| crystal | symmetry | case | method | remark | result | measured |
|---|---|---|---|---|---|---|
| Ge3Si8C | Cm | -4.5% uniaxial strain along [100], other dimensions held | LDA+SOC | - | density of states within about 0.4 eV of the Fermi level 0.091 states/eV per atom | - |
| KScSn2O6 | Amm2 | on the lattice of KScTi2O6 | HSE03 | - | calculated smallest direct gap 5.304 eV | - |
| In4GaAs2Sb3 | Cm | +1.5% biaxial strain in the (100) plane, other dimensions held | DFT-PBEsol | - | mean distance to the nearest neighbour 2.651 Å; shortest distance from Sb to its first shell of neighbours 2.682 Å; longest distance from Sb to its first shell of neighbours 2.860 Å | - |
| YbMg2Sb2 | P-3m1 | +1.5% biaxial strain in the (0001) plane | DFT (r2SCAN) | without LO-TO splitting | highest zone-center phonon frequency 234 cm⁻¹ | - |
| ordered CdS0.75Te0.25 | P3m1 | -3.6% biaxial strain in the (0001) plane | Stillinger-Weber (force field) | - | volume 25.5 Å³ per atom | - |
| CsCl-type RuSi | Pm-3m | -1% biaxial strain in the (001) plane | RPBE | - | volume 12.6 Å³ per atom | - |
| TiW2NbCo8 | R3m | - | MACE-MPA-0 (machine-learned potential) | - | formation energy -0.10 eV per atom | - |
| LaYAl2O6 | P4/mmm | at 1.5 GPa | MACE-MPA-0+D3(BJ) (machine-learned potential) | - | volume 10.4 Å³ per atom | - |
| γ-Si3N4 | Fd-3m | - | DFT-PBE | doubtful: it includes the strain energy of another functional's geometry | energy relative to the P63/m structure 144.6 meV/atom | - |
| FePd | Pm-3m | - | revPBE | not the ground state | net magnetic moment 1.71 μB per atom | Fe0.5Pd0.5 (alloy, Fm-3m): saturation moment per atom 1.604 μB |
| Mn5NiSb5As4 | P4/n | - | DFT-PBE | - | net magnetic moment 0.94 μB per atom | - |
| SrCuSb | P63/mmc | - | MACE-MPA-0 (machine-learned potential) | without LO-TO splitting | highest zone-center phonon frequency 162 cm⁻¹ | - |
| ε-bismuth(III) oxide | - | -1% biaxial strain in the (100) plane | DFT-PBEsol | - | lattice constant a 4.991 Å; lattice constant b 12.51 Å; lattice constant c 5.539 Å; density 8.947 g/cm³; mean distance to the nearest neighbour 2.129 Å; shortest distance from Bi to its first shell of neighbours 2.111 Å | Bi2O3 (Pccn): a = 4.955, b = 12.73, c = 5.585 Å (293 K, diffraction, on the paper's own axes); unstrained Bi2O3 (α (bismite), P21/c): density 9.371 g/cm³ (298 K, X-ray density) |
| wurtzite CdTe | P63mc | - | r²SCAN+D3(BJ) | - | hole mass (harmonic mean over directions) 0.249 m_e | CdTe (zincblende, F-43m): hole mass 0.66 m_e |
| InGaSe2 | I222 | - | DFT (r2SCAN) | doubtful: the gap is so narrow that the bands may be inverted | hole mass (harmonic mean over directions) 0.467 m_e | - |
| cubic potassium bismuthide | - | +1% uniaxial strain along [110] | DFT (r2SCAN) | - | volume 40.0 Å³ per atom | unstrained K3Bi (P63/mmc): volume 45.17 Å³/atom (diffraction) |
| Y2Sc3GaN6 | C2/m | - | DFT (r2SCAN) | - | formation energy -1.69 eV per atom | - |
| VFe2Sn | Fm-3m | - | DFT (r2SCAN) | not the ground state; doubtful | bulk modulus 134 GPa | - |
| TmNi2Si2 | I4/mmm | - | DFT-PBE | - | largest spin moment on one atom 1.412 μB | - |
| ordered MoS1.5Se0.5 | Pmn21 | -3% biaxial strain in the (010) plane | HSE06@PBE | - | calculated smallest direct gap 1.445 eV | - |
| TiNiSi | F-43m | +1.6% uniaxial strain along [111], other dimensions held | DFT-PBE | - | lowest optical phonon at the zone centre (negative if imaginary) 280.0 cm⁻¹ | - |
| ordered W0.75Mo0.25S2 | P-6m2 | -4.5% biaxial strain in the (0001) plane | PBE+D3(BJ) | without LO-TO splitting | highest zone-center phonon frequency 483 cm⁻¹ | - |
| Mg4PBr5 | P-62m | - | PET-OMAD-S (machine-learned potential) | - | shear modulus (Hill average) 9.91 GPa; Young's modulus (Hill average) 26.75 GPa; elastic constant C11 38.37 GPa; elastic constant C12 31.77 GPa; elastic constant C13 13.12 GPa; elastic constant C33 75.85 GPa | - |
| silicon dicarbide | P-3m1 | -0.5% biaxial strain in the (0001) plane | Tersoff (force field) | - | energy relative to the unstrained cell 19.36 meV/atom; mean in-plane stress, positive in tension -62.98 GPa | - |
| Cd7Sn | P4/mmm | - | MS2 | - | density of states within about 0.2 eV of the Fermi level 0.368 states/eV per atom | - |
| LaLuAl2O6 | Pmma | - | DFT-PBE | - | calculated smallest direct gap 4.357 eV | - |
| GaInO3 | P63/mmc | - | DFT-PBE | - | lowest optical phonon at the zone centre (negative if imaginary) 80.55 cm⁻¹; mean electronic relative permittivity 4.657; long-wavelength refractive index (mean over directions) 2.158 | - |
| pyrochlore Lu2Zr2O7 | Fd-3m | - | MACE-MPA-0 (machine-learned potential) | - | longitudinal speed of sound in a polycrystal 6.137 km/s; transverse speed of sound in a polycrystal 3.409 km/s; elastic Debye temperature 481.0 K | - |
| GaAlN2 | P3m1 | +3.6% biaxial strain in the (0001) plane | DFT-PBE | - | energy relative to the unstrained cell 36.52 meV/atom; mean in-plane stress, positive in tension 13.82 GPa | - |
| Hf3NiSi4 | Pm | - | DFT-PBEsol | - | density 9.290 g/cm³; mean distance to the nearest neighbour 2.467 Å; lattice constant a 5.080 Å; lattice constant b 3.772 Å; lattice constant c 6.709 Å; β of the conventional cell 100.8 ° | - |
| TiRh | P4/mmm | -1% biaxial strain in the (110) plane | DFT-PBEsol | - | density of states within about 0.2 eV of the Fermi level 1.256 states/eV per atom; mean Fermi velocity 3.492 10⁵ m/s | - |
| lacunar spinel V4AlS8 | F-43m | - | DFT (r2SCAN) | doubtful: it includes the strain energy of another functional's geometry | formation energy -1.24 eV per atom | - |